Calculated properties

Task: estimate the r2SCAN result for TiSi₂O₆ (C2) ((100) biaxial strain, ε = +2%) (remark: without LO-TO splitting).
Answer: highest-frequency Γ mode without LO–TO splitting 1123 cm⁻¹

Task: estimate the MACE-MPA-0 (machine-learned potential) result for CoCu (R3̄m).
Answer: volume per atom 11.4 Å³ per atom

Task: estimate the r2SCAN+rVV10 result for vanadium mononitride (P6₃/mmc).
Answer: density of states within about 0.2 eV of the Fermi energy 0.348 states/eV per atom

Q: What does PBE give for TiTaRu₂ (Fm3̄m) (pressure: 6 GPa)?
A: The volume per atom is 14.9 Å³ per atom.

Task: estimate the PBE result for Ge₅Si₃ (Cm) (remark: doubtful: the gap is so narrow that the bands may be crossed or inverted).
Answer: theoretical bandgap energy 0.02 eV

Task: estimate the HSE06@PBE result for a sheet of Ge₂SSe (in-plane strain: +1.2%, biaxial).
Answer: theoretical Eg (direct) 1.919 eV

Task: estimate the PBEsol result for WNi (R-3m).
Answer: E_f 0.23 eV atom⁻¹

Q: What does rSCAN give for 2H-SiC (P63mc) (remark: doubtful: it includes the strain energy of another functional's geometry)?
A: The E_f is -0.35 eV atom⁻¹.
Measurements on SiC (cubic, F-43m) find a formation enthalpy of -65 kJ/mol, or -0.337 eV/atom.

Q: What does PET-MAD-S 1.6 (machine-learned potential) give for PbCdGeTe4 (I-4)?
A: The stiffness matrix element C11 is 22.15 GPa, the stiffness matrix element C12 is 6.76 GPa, the stiffness matrix element C13 is 13.09 GPa, the stiffness matrix element C33 is 12.54 GPa and the stiffness matrix element C44 is 3.09 GPa.

Q: What does PBE give for TaNbN₂ (P6̄m2) (remark: without LO-TO splitting)?
A: The highest-frequency Γ mode without LO–TO splitting is 595 cm⁻¹.

Task: estimate the CHGNet 0.3.0+D3(BJ) (machine-learned potential) result for zinc-blende CdTe (F-43m) (-1% biaxial strain in the (111) plane).
Answer: volume per atom 34.6 Å³ per atom
Measurements on unstrained CdTe (F-43m) find a volume of 34.01 Å³/atom (diffraction).

Task: estimate the r2SCAN+D3(BJ) result for HfZrSe₂Te₂ (P2/m) (+1.2% uniaxial deformation along [001]).
Answer: a-axis length 6.565 angstrom, cell parameter along the b axis 3.865 angstrom, lattice parameter c 6.770 angstrom, D_calc 6.609 g/cm^3, average distance from each atom to its closest neighbor 2.749 angstrom and distance from tellurium to the closest atom in its first coordination shell 2.876 angstrom

Task: estimate the r2SCAN result for Ti2Fe4SnC (P4/mmm) (at 5 GPa).
Answer: density of states at the Fermi level 0.098 states/eV per atom

Q: What does PBE give for BaSrF₄ (P4/nmm) (remark: doubtful: it includes the strain energy of another functional's geometry)?
A: The E_f is -3.90 eV atom⁻¹.

Task: estimate the SevenNet-0 (machine-learned potential) result for magnesium metatitanate (C2/m).
Answer: compression modulus 110 GPa
Experiment gives MgTiO3 (R-3) a bulk modulus of 161 GPa (single crystal, high-pressure single-crystal X-ray diffraction).

Q: What does rVV10 give for PtNi₃Si₄ (Pm) (+3.38% shear, axes [100] and [010])?
A: The density of states within about 0.2 eV of the Fermi energy is 0.326 states/eV per atom, the elastic strain energy is 4.505 meV per atom and the tangential stress is 3.208 GPa.

Q: What does PBE+D3(BJ) give for Pt₃Se₄Te₂ (P3̄m1) ((0001) biaxial strain, ε = +1.5%)?
A: The volume per atom is 21.4 Å³ per atom.

Q: What does PET-MAD-S 1.6 (machine-learned potential) give for ZrHfO₄ (P2/c)?
A: The lowest ω_opt(Γ) (< 0 if imaginary) is 110.1 cm⁻¹.

Q: What does EAM (force field) give for Ni₂Cu₃ (C2/m) ((001) biaxial strain, ε = +1.2%)?
A: The elastic strain energy is 2.106 meV per atom and the average in-plane stress (σxx + σyy)/2 (tensile > 0) is 2.348 GPa.

Q: What does PBE0 give for zirconium dioxide (P4₂/nmc)?
A: The theoretical Eg (direct) is 6.556 eV.
As measured, ZrO2 (tetragonal, P42/nmc) has a smallest direct gap of 5.87 eV (film, nanostructure, 5 nm layers in Al2O3 nanolaminate, Al2O3 absorption subtracted, optical transmission and reflection).

Q: What does LAK give for TeSe₃ (P4/mmm)?
A: The theoretical bandgap energy is 0.00 eV.

Q: What does PET-OMAD-S (machine-learned potential) give for tungsten triselenide (P4/nmm) (remark: doubtful: it relaxed to a cell whose proportions differ from the given one's by over 8%; without LO-TO splitting)?
A: The highest-frequency Γ mode without LO–TO splitting is 329 cm⁻¹.

Q: What does PET-OMAD-S (machine-learned potential) give for TaRuAgAl (F4̄3m)?
A: The E_f is -0.11 eV atom⁻¹.

Q: What does PBEsol give for AlH3 (Pnnm) (+2% uniaxial strain along [100], other dimensions held)?
A: The static k value is 9.8.

Q: What does EAM (force field) give for Fe₂Co₃Ni₃ (P4mm)?
A: The compression modulus is 160 GPa.

Task: estimate the LDA result for boron arsenide (P6₃/mmc) ((0001) biaxial strain, ε = -0.5%).
Answer: elastic strain energy 1.405 meV per atom and average in-plane stress (σxx + σyy)/2 (tensile > 0) -2.491 GPa

Q: What does PBEsol give for CdTiPAs (R3m) ((0001) biaxial strain, ε = -1%)?
A: The elastic strain energy is 1.376 meV per atom and the average in-plane stress (σxx + σyy)/2 (tensile > 0) is -0.812 GPa.

Task: estimate the PBE+D3(BJ) result for InGa₃SeS₃ (P3m1) (-3% uniaxial deformation along [0001]) (remark: without LO-TO splitting).
Answer: highest-frequency Γ mode without LO–TO splitting 335 cm⁻¹

Q: What does PBEsol give for barium nickel fluoride (Cmc2₁)?
A: The D_calc is 5.228 g/cm^3, the average distance from each atom to its closest neighbor is 2.084 angstrom, the a-axis length is 4.150 angstrom, the cell parameter along the b axis is 14.39 angstrom, the lattice parameter c is 5.786 angstrom and the Ni-site bond length averaged over the 4 nearest neighbours is 1.976 angstrom.
Experiment gives it a = 4.14 Å (on the paper's own axes).

Task: estimate the LDA result for MnFe₂Ni₉ (Cmmm) ((001) biaxial strain, ε = +0.8%).
Answer: density of states within about 0.4 eV of the Fermi energy 0.965 states/eV per atom, degree of spin polarisation around EF -24.06 % and maximum atom-resolved spin moment 3.014 Bohr magnetons

Task: estimate the PBEsol result for Ga₆N₃P₂As (P3m1) ((0001) in-plane biaxial strain of +2.4%, no out-of-plane cell relaxation).
Answer: theoretical bandgap energy 0.00 eV

Task: estimate the PBEsol result for Mg₂Co₃Ni₃C₂ (Pmmm).
Answer: density of states within about 0.2 eV of the Fermi energy 0.549 states/eV per atom